orthorhombic Y3TaO7 (space group C222_1) | DFT (r2SCAN) | bulk elastic modulus: 148 GPa
Ca2InN (space group Cmcm) | r²SCAN, from the Fermi surface | mean plasma frequency: 2.77 eV
monoclinic Ra3Al3N5 (space group C2/c), (10-1) facet | DFT (r2SCAN) (remark: may be polar) | surface energy: 0.81 J/m²
cubic W3Mo (space group Fm-3m) | DFT (r2SCAN) | density ρ: 16.99 g/cc | signed distance to the hull of all other phases (positive above): 2 meV/atom | E_coh: 7.39 eV per atom | electronic DOS g(EF): 0.45 per eV per atom
CoCrO4 (space group Cmcm) | hybrid DFT (HSE06) | thermal-conductivity-weighted median phonon mean free path at 300 K from HSE06 BTE calculations: 21.4 nm | four-phonon scattering rate normalized to the total rate for heat-carrying phonons at 300 K (BTE at the HSE06 level): 7.2 %
HfSe2 (space group P-3m1), temperature: 600, bands: hse06, carriers: electrons, doping: 19 | strained cells' stresses (r²SCAN+rVV10) | longitudinal modulus used as AMSET input: 68 GPa
SrRhGe2 (space group Cmcm) | anisotropic Eliashberg theory in r²SCAN | Tc within anisotropic Migdal-Eliashberg theory at the r2SCAN level: 3.3 K
orthorhombic Sr3In2P4 (space group Pnnm) | DFT (r2SCAN) | BTE-calculated LTC along the a axis at 300 K using r2SCAN: 1.98 W/mK | phonon thermal conductivity along b at 300 K from r²SCAN Boltzmann transport calculations: 1.95 W/mK | lattice thermal conductivity κL in the c direction at 300 K from the phonon BTE with the r2SCAN functional: 4.51 W/mK | phonon mean free path at 50% cumulative lattice thermal conductivity at 300 K (BTE, r2SCAN): 36.4 nm | average lattice thermal conductivity κL at 300 K without isotope scattering (Boltzmann transport equation, r2SCAN): 2.82 W/mK | Γ_4ph/Γ_total of heat-carrying phonons at 300 K (r2SCAN, BTE): 9.3 %
TaBSe (space group R-3m) | r²SCAN, intrinsic part, bands filled at 300 K | SHC for spin along the spin-current direction (r2SCAN): 372 ħ/e S/cm | spin Hall conductivity (r2SCAN): -264 ħ/e S/cm
tetragonal Gd4Te7 (space group P-4m2) | Boltzmann equation in r²SCAN (remark: without scattering by electrons or spins; metallic, and in good metals electrons carry most of the heat; the lattice part leaves out scattering by electrons, so may be too high) | κL anisotropy (max/min) at 300 K from the r²SCAN phonon BTE: 1.79 | smallest eigenvalue of the κL tensor at 300 K (r2SCAN-BTE): 1.56 W/mK | average lattice thermal conductivity at 300 K (r2SCAN): 2.4 W/mK
tetragonal KNaLaNbO5 (space group P4/nmm) | DFT (r2SCAN) | magnetization M: 0.00 μB/atom
cubic AgF (space group Pm-3m) | PBE0, of the electrons alone, at long wavelengths | double refraction: 0.000 | optical index n: 1.937; vs experiment: AgF (Fm-3m): refractive index = 1.8 (at 589 nm)
orthorhombic BaSi6ON8 (space group Imm2) | hybrid DFT (HSE06) | theoretical minimum direct energy gap: 5.72 eV
calcium ferrite-type CaAl2O4 (space group Pnma) | DFT (r2SCAN) | formation energy from the elements: -3.29 eV per atom; vs experiment: CaAl2O4 (P21/c): formation enthalpy = -2327 kJ/mol (298 K)
monoclinic Ca2InRuO6 (space group C2/m), (31-1) facet | DFT (r2SCAN) | surface energy: 1.24 J/m²
orthorhombic YNiGe3 (space group Cmmm) | r²SCAN, harmonic | phonon cutoff frequency from r2SCAN: 310 cm⁻¹ | r2SCAN minimum phonon frequency ω_min over cell-doubling modes (< 0 if imaginary): 34 cm⁻¹ | ratio of the frequencies just above and just below the lowest phonon gap in r2SCAN (1 for a gapless spectrum): 1 | CV per unit volume at 298 K (r²SCAN, harmonic): 2.176 MJ/(m³·K)
rhombohedral ScInTe3 (space group R3m) | r²SCAN+rVV10 | bulk elastic modulus: 30 GPa
kesterite AgCuZnSnSe4 | r²SCAN+rVV10 | BTE-calculated LTC along the a axis at 300 K using r2SCAN: 1.90 W/mK | phonon thermal conductivity along b at 300 K from r²SCAN Boltzmann transport calculations: 1.90 W/mK | lattice thermal conductivity κL in the c direction at 300 K from the phonon BTE with the r2SCAN functional: 1.84 W/mK | phonon mean free path at 50% cumulative lattice thermal conductivity at 300 K (BTE, r2SCAN): 63.8 nm | average lattice thermal conductivity κL at 300 K without isotope scattering (Boltzmann transport equation, r2SCAN): 1.89 W/mK | four-phonon contribution to the total scattering rate of heat-carrying phonons at 300 K (dispersion-corrected r2SCAN): 28.6 %
tetragonal Cu2InAlSe4 (space group I-4) | Meep, on r²SCAN with the gap of HSE06 | wire-grid PER at 193 nm: 36.0 dB | wire-grid transmission for the passed polarisation at 193 nm: 26 %
tetragonal ScNi2B2C (space group I4/mmm) | DFT (r2SCAN) | volume: 10.0 A^3/atom
orthorhombic BaSrZnP2 (space group Cmc2_1) | r²SCAN+rVV10 | bulk elastic modulus: 49 GPa
LuAlO3 perovskite | an optimally tuned hybrid (PBE-based) | tuned fraction of short-range exact exchange: 31.4 % | position variance ⟨r²⟩ − ⟨r⟩² of the tuning Wannier function: 1.06 Å²
monoclinic Na2HgS2 (space group P2_1/c), (011) facet | r²SCAN+rVV10 | surface energy: 0.38 J/m²
tetragonal Zn2SeS (space group P-4m2), temperature: 300, mass of: Zn, mass: 24.3 | Boltzmann equation in r²SCAN, with Zn's mass set to 24.3 | wave-like tunneling fraction of the lattice thermal conductivity at 300 K from the Boltzmann transport equation in r2SCAN with the mass of one element altered: 0.31 % | r2SCAN BTE 4ph share of heat-carrying phonon scattering at T = 300 K with mass substitution on one element: 11.4 % | phonon MFP at 50% κL accumulation at 300 K from the r2SCAN BTE with the atomic mass of one element modified: 141.3 nm | lattice thermal conductivity along the a axis at 300 K from the Boltzmann transport equation in r2SCAN with the atomic mass of one element changed: 25.51 W/mK | phonon thermal conductivity along the b axis at T = 300 K from r²SCAN Boltzmann transport calculations with the mass of one atomic species modified: 25.51 W/mK | κph ∥ c (300 K, phonon BTE, DFT-r2SCAN, modified mass for one element): 21.42 W/mK
AgAuZn2 (space group Fm-3m) | DFT (r2SCAN) | volume: 15.5 A^3/atom; vs experiment: volume = 15.60 Å³/atom (diffraction)
triclinic DyMoO4Br (space group P-1), (100) facet | DFT (r2SCAN) | surface energy: 0.37 J/m²
chalcopyrite CdSiP2 | r²SCAN+rVV10 | theoretical Kane energy parameter of the lowest vertical band-to-band transition: 0.00 eV
hexagonal Ti2SbP (space group P6_3/mmc) | DFT (PBEsol) | magnetization M: 0.00 μB/atom
orthorhombic YVO3 (space group Pnma) | harmonic phonons in HSE06 (with PBEsol+U's Born charges) | HSE06-calculated single-axis √⟨u²⟩ of O at T = 298 K: 0.073 Å | HSE06 oxygen phonon band center: 437 cm⁻¹
trigonal Ca4Bi2O9 (space group P-3c1) | hybrid DFT (HSE06) | theoretical bandgap: 3.31 eV
mullite-type Al5O6(BO3) | B3LYP | volume: 11.1 A^3/atom; vs experiment: volume = 10.91 Å³/atom (diffraction)
Cd4BeTe5 (space group I-4), (210) surface | DFT (r2SCAN) | surface energy: 0.29 J/m²